{"compound": "BaSr2Mg", "space_group": "P4mm", "method": "DFT (PBEsol)", "compression modulus [GPa]": 14}
{"compound": "TiCrAu10", "space_group": "Pmma", "system": "2 + 2 superlattice", "method": "DFT (PBEsol)", "DOS within ~0.4 eV of EF [states/eV per atom]": 0.605, "spin polarization ratio near the Fermi energy [%]": 13.84, "max. atomic spin moment ms [μB]": 3.557}
{"compound": "monoclinic RbCu2Cl2I", "space_group": "P21/m", "method": "r2SCAN meta-GGA", "ρ [g/cm3]": 4.215, "mean nearest-neighbour distance [angstrom]": 2.566, "a [angstrom]": 7.472, "cell length b [angstrom]": 5.316, "c [angstrom]": 8.728, "angle β between the conventional lattice vectors a and c [deg]": 111.1}
{"compound": "tetragonal Fe2CuCo2NiCdGa", "space_group": "P-4m2", "system": "superlattice, 2/2 stacking", "method": "DFT (PBEsol)", "ρ [g/cm3]": 9.162, "mean nearest-neighbour distance [angstrom]": 2.485, "a [angstrom]": 3.791, "c [angstrom]": 13.47, "mean interatomic distance between gallium and its 12 nearest neighbouring atoms [angstrom]": 2.541, "mean interatomic distance between cadmium and its 12 nearest neighbouring atoms [angstrom]": 2.630}
{"compound": "Pt2B", "space_group": "P63/mmc", "method": "DFT-LDA", "formation enthalpy [eV atom⁻¹]": -0.2}
{"compound": "orthorhombic ordered Ta0.5Nb0.5Pd", "space_group": "Pmma", "system": "superlattice, 1/1 stacking", "method": "MVS", "DOS within ~0.4 eV of EF [states/eV per atom]": 0.674}
{"compound": "tetragonal LiBS2", "space_group": "I-42d", "method": "DFT (PBEsol)", "CBM effective mass [m0]": 0.41}
{"compound": "monoclinic LiSePS", "space_group": "Pm", "method": "RPA@r2SCAN", "remark": "doubtful: it includes the strain energy of another functional's geometry", "formation enthalpy [eV atom⁻¹]": -0.7}
{"compound": "bct Sn", "space_group": "I4/mmm", "method": "WC", "DOS within ~0.4 eV of EF [states/eV per atom]": 0.537, "GH [GPa]": 11.73, "Young's modulus E in the Hill approximation [GPa]": 32.70, "single-crystal elastic constant C11 [GPa]": 60.93, "single-crystal elastic constant C12 [GPa]": 46.87, "single-crystal elastic constant C13 [GPa]": 46.22, "measured": "Sn (I41/amd): Young's modulus = 55 GPa (298 K); Sn (tetragonal, I41/amd): shear modulus = 18.4 GPa"}
{"compound": "orthorhombic InGaAl2Sb2As2", "space_group": "P222", "system": "superlattice, 2/2 stacking", "method": "PET-OMAD-S (machine-learned potential)", "atomic volume [Å³ per atom]": 22}
{"compound": "PbZnSe2", "system": "two-dimensional (2D) nanosheet", "method": "DFT (PBEsol)", "remark": "doubtful: it includes the strain energy of another functional's geometry", "formation enthalpy [eV atom⁻¹]": -0.3}
{"compound": "MgTaPtAu", "space_group": "P4mm", "system": "1 + 1 superlattice", "method": "r2SCAN meta-GGA", "DOS within ~0.4 eV of EF [states/eV per atom]": 0.523, "GH [GPa]": 64.69, "Young's modulus E in the Hill approximation [GPa]": 170.3, "Poisson's ratio νH in the Hill approximation": 0.317, "polycrystalline P-wave velocity [km/s]": 4.012, "polycrystalline transverse sound velocity [km/s]": 2.079}
{"compound": "hexagonal GdAlGa", "space_group": "P6/mmm", "system": "superlattice, 1/1 stacking", "method": "WC", "magnetization M [μ_B/atom]": 2.4}
{"compound": "hexagonal ordered GaTe0.5S0.5", "space_group": "P63mc", "method": "r2SCAN+D3(BJ)", "formation enthalpy [eV atom⁻¹]": -0.5}
{"compound": "orthorhombic TiWRu6Al4", "space_group": "Pmmm", "system": "superlattice, 1/1 stacking", "method": "DFT (PBEsol)", "formation enthalpy [eV atom⁻¹]": -0.6}
{"compound": "Ti3Ag", "space_group": "Pm-3n", "method": "PET-OMAD-S (machine-learned potential)", "atomic volume [Å³ per atom]": 16, "measured": "Ti3Ag (P4/mmm): volume = 17.31 Å³/atom (diffraction)"}